r²SCAN gives MoRu$_{3}$Al$_{2}$ (P4/mmm, No. 123) (at the lattice parameters of MoRu$_{3}$Si$_{2}$) an average nearest-neighbour interatomic distance of 2.556 Å and a mean bond length between the Al site and its 8 nearest neighbours of 2.544 Å.
r²SCAN gives B19 VPt an a-axis length of 4.376 Å, a b of 2.681 Å, a c lattice constant of 4.778 Å, a crystal density of 14.57 g cm⁻³, an average nearest-neighbour interatomic distance of 2.664 Å and a shortest Pt–X distance (X in the first shell) of 2.664 Å. When VPt (Pmma) is measured, a = 4.42 Å (on the paper's own axes).
HSE06 gives In$_{2}$SeBr$_{3}$Cl (Fmm2, No. 42) a formation energy of -0.50 eV per atom.
r²SCAN gives potassium niobate (P4mm, No. 99) (uniaxially strained by -4.5% along [001], zero transverse strain) (remark: doubtful: two programs disagree under PBEsol; without LO-TO splitting) a maximum zone-center phonon frequency (no LO-TO splitting) of 542 cm^-1. When unstrained KNbO3 (orthorhombic perovskite, Amm2) is measured, the highest zone-centre phonon is 600 cm⁻¹ (ceramic, 300 K, Raman).
LDA predicts that Ge$_{5}$Si$_{2}$C (Cmm2, No. 35) (under an applied pressure of 16 GPa) has a wavenumber of the lowest-lying optical phonon at the Brillouin zone centre (negative if imaginary) of 65.76 cm^-1.
PBEsol gives Zr4AgGa (I422) (-2.4% uniaxial strain along [100]) an atomic volume of 20.0 Å³ per atom.
r²SCAN predicts that RbZnLuBr$_{6}$ (P312, No. 149) has a hole effective mass (harmonic mean over directions) of 1.771 mₑ.
HSE06 gives 15R-silicon carbide (R3m, No. 160) (ε_[11$\bar{2}$0] = +0.8%, uniaxial) an atomic volume of 10.3 Å³ per atom. Experiment gives unstrained SiC (P3m1) a volume of 10.35 Å³/atom (diffraction).
GFN1-xTB (tight binding) gives SnPbGe$_{3}$Si$_{3}$ (Pm, No. 6) a highest zone-center phonon frequency of the computed cell of 327.3 cm^-1.
rSCAN predicts that NaCl-type cadmium sulfide (biaxially strained by +1% in the (110) plane, cell otherwise fixed) has a computed min. direct gap of 1.972 eV. In experiments on unstrained CdS (P63mc), the band gap is 2.42 eV.
B3LYP gives SnGe3STe3 (Pm) (remark: doubtful) a computed VBM–CBM gap of 0.69 eV.
r²SCAN predicts that MgGeS$_{3}$ (R$\bar{3}$, No. 148) has a formation energy of -0.77 eV per atom.